VCa2O3 in C2/m by r²SCAN+U => largest atomic moment 2.25 μB, magnetisation 0.00 T, lead of parallel spins over the best other order -89 meV per magnetic atom
D019 SnFe3 by r²SCAN => largest atomic moment 2.78 μB, magnetisation 1.64 T, size of the spin polarisation at Fermi level 32 %, lead of parallel spins over the best other order 48.6 meV per magnetic atom; vs observed: ordered moment = 2.27 μB (single crystal, for Fe, 2 K, SQUID saturation magnetisation per Fe), saturation magnetisation = 1.48 T (300 K)
Ni5Ca in P6/mmm by PBEsol (remark: the magnetic order is undecided) => largest atomic moment 0.48 μB, magnetisation 0.30 T, size of the spin polarisation at Fermi level 42 %, lead of parallel spins over the best other order 3 meV per magnetic atom
Cr4Ti2Si5 in Ibam by r²SCAN => largest atomic moment 1.24 μB, magnetisation 0.00 T, size of the spin polarisation at Fermi level 0.00 %, lead of parallel spins over the best other order -23 meV per magnetic atom
MnRuAl2 in P4/mmm by r²SCAN => largest atomic moment 3.15 μB, magnetisation 0.00 T, size of the spin polarisation at Fermi level 0.00 %, lead of parallel spins over the best other order -33 meV per magnetic atom
RhFeCa3O6 in R-3c by r²SCAN => largest atomic moment 3.84 μB, magnetisation 0.00 T, lead of parallel spins over the best other order -2 meV per magnetic atom
Cd2MnTe3 in P3m1 by r²SCAN => largest atomic moment 4.41 μB, magnetisation 0.00 T, lead of parallel spins over the best other order -40 meV per magnetic atom